Calculated properties

Within DD-r2SCANH, Mg₃VO₄ in Pm3̄m, cubic is found to have a calculated largest gap near EF of 3.676 eV, a calculated ε(lowest unoccupied) − ε(highest occupied) of 3.676 eV and a maximum atom-resolved spin moment of 2.626 μB. Within DD-RSH-CAM, Te substituting for S in AgAuS in P21/m (1 in 12) is found to have a calculated largest gap near EF of 1.401 eV and a calculated ε(lowest unoccupied) − ε(highest occupied) of 1.401 eV. A neutral Te vacancy (site 4 of 5) in Cd3Zn3SeTe5 in P3m1 (36-atom cell) was studied in r²SCAN, where its calculated largest gap near EF equals 0.780 eV and its calculated ε(lowest unoccupied) − ε(highest occupied) equals 0.780 eV. Within B3LYP, the point defect Si_P (site 1 of 2) in NaYP₂O₇ in P2₁, monoclinic (sublattice concentration 1/8) is found to have a calculated largest gap near EF of 5.084 eV, a calculated ε(lowest unoccupied) − ε(highest occupied) of 2.188 eV, a net μ_spin per cell of 1 μB and a maximum atom-resolved spin moment of 0.433 μB. Within r2SCAN+D3(BJ)-ATM, the point defect V_P⁰ (site 2 of 2) in Al₅P₃As₂ in C2, monoclinic (30-atom supercell) is found to have a calculated largest gap near EF of 0.836 eV and a calculated ε(lowest unoccupied) − ε(highest occupied) of 0.543 eV. Within MGGAC, BaCaTe4 in P4/nbm is found to have a calculated largest gap near EF of 1.081 eV and a calculated ε(lowest unoccupied) − ε(highest occupied) of 1.081 eV. In experiments on undoped SrCu2O2 (I41/amd), the band gap is 3.3 eV (298 K). Within RS-DDH, the point defect P_O in SrCu₂O₂ in I4₁/amd, tetragonal (sublattice concentration 1/20) is found to have a calculated largest gap near EF of 1.437 eV, a calculated ε(lowest unoccupied) − ε(highest occupied) of 1.413 eV, a net μ_spin per cell of 1 μB and a maximum atom-resolved spin moment of 0.214 μB. When Ba0.25Sr0.75TiO3 (alloy, Pm-3m) is measured, the band gap is 3.4 eV (film, UV-vis spectrophotometry). Within HSE06, BaSr3Ti4O12 in P4/mmm is found to have a calculated largest gap near EF of 3.295 eV and a calculated ε(lowest unoccupied) − ε(highest occupied) of 3.295 eV. ZrSnS₂Se₂ in Cc, monoclinic was studied in r²SCAN, where its calculated largest gap near EF equals 0.326 eV and its calculated ε(lowest unoccupied) − ε(highest occupied) equals 0.326 eV. Within HSE06, the point defect Te_Ga⁰ (site 5 of 5) in a sheet of InGa₅Te₃Se₃ (36-atom supercell) is found to have a calculated largest gap near EF of 1.235 eV and a calculated ε(lowest unoccupied) − ε(highest occupied) of 0.000 eV. Within HSE06, the point defect Se_Sb in B₅P₂AsSb₂ in C2, monoclinic (sublattice concentration 1/8) is found to have a calculated largest gap near EF of 1.595 eV and a calculated ε(lowest unoccupied) − ε(highest occupied) of 0.000 eV. Within LDA, KTaS₅ in P2₁/c, monoclinic is found to have a calculated largest gap near EF of 1.453 eV and a calculated ε(lowest unoccupied) − ε(highest occupied) of 1.453 eV. The point defect O_F (site 2 of 5) in K₂HTiF₇ in P2₁/m, monoclinic (sublattice concentration 1/28) was studied in DD-r2SCANH, where its calculated largest gap near EF equals 8.310 eV, its calculated ε(lowest unoccupied) − ε(highest occupied) equals 8.310 eV and its net μ_spin per cell equals 1 μB. When undoped Cs2Hg3Se4 (Ibam) is measured, the band gap is 2.6 eV. The point defect Bi_Hg (next to 4 Se) in Cs₂Hg₃Se₄ in C2/m, monoclinic (sublattice concentration 1/12) was studied in HSE06, where its calculated largest gap near EF equals 1.932 eV and its calculated ε(lowest unoccupied) − ε(highest occupied) equals 0.000 eV. The point defect Cl_S in Cu₂GaAlS₄ in I4̄2m, tetragonal (sublattice concentration 1/16) was studied in DD-RSH-CAM (remark: doubtful), where its calculated largest gap near EF equals 1.317 eV, its net μ_spin per cell equals 0.500 μB and its maximum atom-resolved spin moment equals 0.182 μB. In experiments on undoped NiWO4 (wolframite, P2/c), the band gap is 2.97 eV. Within HSE06, the point defect Bi_Ni in NiWO₄ in P2/c, monoclinic (sublattice concentration 1/4) (remark: not the ground state) is found to have a calculated largest gap near EF of 2.641 eV, a calculated ε(lowest unoccupied) − ε(highest occupied) of 0.030 eV, a net μ_spin per cell of 5 μB and a maximum atom-resolved spin moment of 1.730 μB. A neutral S vacancy (site 2 of 3) in Cd6S5Se in C2 (36-atom cell) was studied in HSE06, where its calculated largest gap near EF equals 2.261 eV and its calculated ε(lowest unoccupied) − ε(highest occupied) equals 2.261 eV. Ti substituting for Hf in HfGaF5 in C2/c (1 in 4) was studied in PBEsol, where its calculated largest gap near EF equals 1.903 eV and its calculated ε(lowest unoccupied) − ε(highest occupied) equals 1.903 eV. Ga3As2Sb in P-4m2 was studied in HSEsol, where its calculated largest gap near EF equals 0.690 eV and its calculated ε(lowest unoccupied) − ε(highest occupied) equals 0.690 eV. Within r²SCAN, the point defect V_Cd⁰ (site 2 of 2) in MgCd₂Zn₃O₆ in Pm, monoclinic (24-atom supercell) is found to have a calculated largest gap near EF of 0.835 eV and a calculated ε(lowest unoccupied) − ε(highest occupied) of 0.000 eV. Within mTASK, the point defect Liᵢ⁰ in Ge₈S₃Te₅ in Cm, monoclinic (32-atom supercell) is found to have a calculated largest gap near EF of 0.259 eV and a calculated ε(lowest unoccupied) − ε(highest occupied) of 0.000 eV. Experimentally, B (phase not stated) has a band gap of 1.56 eV (indirect, extrapolated to 0 K, optical absorption). Within HSE06, alpha-B in R3̄m, rhombohedral is found to have a calculated largest gap near EF of 2.031 eV and a calculated ε(lowest unoccupied) − ε(highest occupied) of 2.031 eV. In the lab, GeO2 (rutile, P42/mnm) shows a band gap of 4.68 eV (10 K, optical absorption). GeO₂ in Ama2, orthorhombic was studied in PBEsol, where its calculated largest gap near EF equals 3.663 eV and its calculated ε(lowest unoccupied) − ε(highest occupied) equals 3.663 eV. Within HSE06+D3(BJ), Cd substituting for Bi (site 3 of 4) in Bi4Sb2S2Te7 in P1 (1 in 8) (remark: doubtful: the k-mesh, or the interpolation on it, may be too coarse) is found to have a calculated largest gap near EF of 0.568 eV.